| Compound | Symmetry | System | Functional | Volume [Å³/atom] | observed |
|---|---|---|---|---|---|
| MoHfS₄ | No. 65 | - | PET-OMAD-S (machine-learned potential) | 19.9 | - |
| NaCl-type NaI | - | under an applied pressure of 1 GPa | GGA-PBE | 32.8 | NaI (Fm-3m) at ambient pressure: volume 33.90 Å³/atom (diffraction) |
| PbCdSeTe | No. 160 | (0001) in-plane biaxial strain of -1% | PET-MAD-S 1.6 (machine-learned potential) | 28.4 | - |
| ordered NbAs₀.₂₅P₀.₇₅ | No. 5 | (001) in-plane biaxial strain of +1.6% | PET-OMat-S (machine-learned potential) | 17.0 | - |
| CdZn2O3 | P63mc | - | GGA-PBEsol | 13.1 | - |
| W₂TiMoSe₈ | No. 25 | - | r2SCAN+D3(BJ) | 20.8 | - |
| Ta₂NbCo₉ | No. 123 | - | MACE-MPA-0 (machine-learned potential) | 12.2 | - |
| ordered W₀.₈Mo₀.₂N | No. 187 | - | GGA-PBEsol | 10.1 | - |
| chalcopyrite ZnSnSb₂ | - | under an applied pressure of 2 GPa | SCAN | 30.0 | - |
| Y3InC | Pm-3m | - | PET-MAD-S 1.6 (machine-learned potential) | 23.8 | - |
| Cd₃SSeTe | No. 156 | - | PET-MAD-S 1.6 (machine-learned potential) | 29.6 | - |
| 21R-SiC | No. 160 | -1% strain applied along the [0001] axis | MACE-MPA-0 (machine-learned potential) | 10.5 | unstrained SiC (P3m1): volume 10.34 Å³/atom (diffraction) |
| SnGeSe2 | P4/mmm | - | DFT-LDA | 23.6 | - |
| BaCa2Ti3O9 | Cmmm | +1% biaxial strain in the (100) plane | rigid-ion Morse (force field) | 12.0 | - |
| ordered Si₀.₁₂₅Ge₀.₈₇₅ | No. 156 | - | GFN1-xTB (tight binding) | 24.0 | - |
| rhombohedral BaTiO3 | R3m | -0.8% uniaxial strain along [0001] | CHGNet 0.3.0+D3(BJ) (machine-learned potential) | 13.1 | unstrained BaTiO3 (R3m): volume 12.83 Å³/atom (diffraction) |
| SnFCl | No. 129 | - | PW91 | 20.0 | SnFCl (Pnma): volume 22.59 Å³/atom (diffraction) |
| hexagonal BN | - | - | r2SCAN+rVV10 | 8.9 | volume 9.04 Å³/atom (diffraction) |
| BeGeS₃ | No. 160 | - | PET-MAD-S 1.6+D3(BJ) (machine-learned potential) | 19.1 | - |
| ZrTaC2 | R-3m | -1.2% uniaxial strain along [0001] | GGA-PBEsol | 11.7 | - |
| AlWMo₂ | No. 10 | (100) in-plane biaxial strain of +0.8% | GGA-PBEsol | 15.4 | - |
| AlNbP2Cl2 | P2/m | - | PBE+D3(BJ) | 19.0 | - |
| GeH | No. 131 | - | MACE-MPA-0 (machine-learned potential) | 12.1 | - |
| PbAsO3 | Fm-3m | at 4 GPa | MACE-MPA-0 (machine-learned potential) | 12.9 | - |